## hexagonal NaHg2 (P6/mmm, no. 191), compare: elements
DFT (PBEsol) results
volume in PBEsol: 23.35 Å³ per atom
formation energy in PBEsol: -0.265 eV per atom
measured: volume 23.58 Å³/atom (diffraction), formation enthalpy -76.4 kJ/mol (298 K)

## trigonal Ti2C (dititanium carbide) (P-3m1, no. 164), compare: mixture
DFT (PBEsol) results
volume in PBEsol: 12.95 Å³ per atom
formation energy in PBEsol: -0.652 eV per atom